First-principles data

Crystal  Space group  Functional  Volume [Å³/atom]  observed
ordered Ba0.5Sr0.5S  R-3m  DFT-r2SCAN  30.3  -
AcAg2LaP4  Cm  r2SCAN+rVV10  21.6  -
AuClTe2  Cmcm  r2SCAN+rVV10  27.1  volume = 26.16 Å³/atom (diffraction)
CoK3O4  Pmma  DFT-HSE06  20.2  -